[r2SCAN+U] FeCrO3 (Pna21, No. 33): mass density = 4.96 g/cm³, E_compound − E_competing phases = 30 meV/atom [expt.: FeCrO3 (R-3c): density = 5 g/cm³]
[r2SCAN] Li2Ti3Pd2AuIn3 (Imm2, No. 44), (010) face: surface energy γ = 1.4 J m-2
[r2SCAN+rVV10] ordered MgSe0.75S0.25 (R-3m, No. 166): mass density = 3.89 g/cm³, E_compound − E_competing phases = 9 meV/atom, cohesive energy per atom = 3.83 eV per atom
[r2SCAN+U] Mg2Zn3Ti5O15 (R-3, No. 148): mass density = 4.67 g/cm³, E_compound − E_competing phases = 7 meV/atom
[r2SCAN] LaGa(BO3)2 (R-3, No. 148): E_f = -2.8 eV per atom
[r2SCAN+U] alpha-sodium ferrite (R-3m, No. 166): E_f = -1.8 eV per atom [expt.: formation enthalpy = -698 kJ/mol, or -1.81 eV/atom (trigonal, 298 K)]
[r2SCAN+U] KCoMn2O6 (Cmcm, No. 63): calculated min. direct gap = 2.69 eV
[r2SCAN+U] Ni4VO4(PO4)F2 (Cc): G-modulus = 52 GPa, elastic modulus (E) = 137 GPa
[r2SCAN+rVV10] RbTiO(NO3)3 (P21, No. 4): G-modulus = 8 GPa, elastic modulus (E) = 20 GPa
[r2SCAN] Hf3ZrNb2Al2 (Pmmm, No. 47): G-modulus = 58 GPa, elastic modulus (E) = 151 GPa
[r2SCAN] Ag6NiGe2O6 (P-31m, No. 162): optical transmission window width above the lowest-energy plasmon = 0.67 eV, width of the photon-energy interval showing hyperbolic behaviour = 1.94 eV, C* (CIE L*C*h) = 43, lightness L* = 69, CIE a* = 14, b* component in CIE L*a*b* color space = 40
[HSE06, on the structure from r2SCAN, of the electrons alone, at long wavelengths] YHf3O3N3 (R-3, No. 148): HSE06-calculated refractive-index anisotropy Δn = 0.013, n (HSE06) = 2.306
[r2SCAN] Sn2Sb (R-3m, No. 166): volume = 34 Å³/atom
[r2SCAN] ScInO3 (R-3, No. 148): net magnetization = 0.0 Bohr magnetons per atom
[optB86b-vdW] germanium(II) sulfide (P21/m, No. 11): mass density = 4.16 g/cm³, E_compound − E_competing phases = 18 meV/atom [expt.: GeS (amorphous): density = 3.31 g/cm³ (red-brown form, specific gravity)]
[PBEsol] tantalum disilicide (I4/mmm, No. 139): G-modulus = 148 GPa, elastic modulus (E) = 353 GPa [expt.: TaSi2 (P6222): Young's modulus = 357 GPa; TaSi2 (P6422): shear modulus = 151 GPa (295 K, resonant ultrasound spectroscopy)]
[r2SCAN] HfWRe2N6 (Amm2), (101) surface: surface energy γ = 2.6 J m-2
[r2SCAN+U] Ca2NiSbO6 (P-1, No. 2): calculated E_g = 0.6 eV
[HSE06+D3] 4H-SnS2 (P63mc), metal: Li: reduction potential vs. Li = 2.27 V, Q_red (first step, Li uptake) = 147 mAh/g
[HSE06] cristobalite-like boron orthophosphate: calculated min. direct gap = 9.91 eV
[r2SCAN] CdAl4As4S (R3m, No. 160): highest principal lattice thermal conductivity (LTC) at 300 K from an r2SCAN phonon BTE calculation = 25.34 W/m·K, r2SCAN isotope effect P = (κ_pure − κ_nat)/κ_nat on the lattice thermal conductivity at 300 K = 1.2 %
[r2SCAN+rVV10] CaNiGa2 (Cmcm, No. 63): volume = 18 Å³/atom [expt.: volume = 18.29 Å³/atom (293 K, diffraction)]
[HSE06] TlYO3 (Ibca): calculated min. direct gap = 2.05 eV
[r2SCAN] Cu2GeTe3 (Pnma): E_f = -0.1 eV per atom [expt.: Cu2GeTe3 (phase not stated): formation enthalpy = -0.159 eV/atom (298 K, EMF)]
[r2SCAN] LiLu2AgMg8S12 (Pm, No. 6): mass density = 3.79 g/cm³, E_compound − E_competing phases = 37 meV/atom, cohesive energy per atom = 4.26 eV per atom
[r2SCAN+U] Mg31NiO32 (R-3m, No. 166): volume = 9 Å³/atom
[HSE06] Pb2Bi2Ti4O13 (Imm2, No. 44): volume = 13 Å³/atom
[r2SCAN] Sc2IrPt (P4/mmm): mass density = 11.57 g/cm³, E_compound − E_competing phases = 13 meV/atom, cohesive energy per atom = 6.42 eV per atom, Fermi-level density of states = 0.41 per eV per atom
[r2SCAN+rVV10, for the best-conducting or the mean polarisation] Bi2Hg4TaO3F7 (Pc, No. 7), wavelength: 633, thickness: 10: energy of the lowest-lying plasmon mode for the most conducting or the mean polarization = 2.65 eV
[r2SCAN] Cr3Os7C2 (P-6m2, No. 187): mass density = 17.49 g/cm³, E_compound − E_competing phases = 58 meV/atom, cohesive energy per atom = 6.82 eV per atom, Fermi-level density of states = 0.56 per eV per atom
[r2SCAN+U] LaBiAl2Mo2O12 (Pc): mass density = 6.15 g/cm³
[r2SCAN+U] MgNiO2 (Imma, No. 74): volume = 9 Å³/atom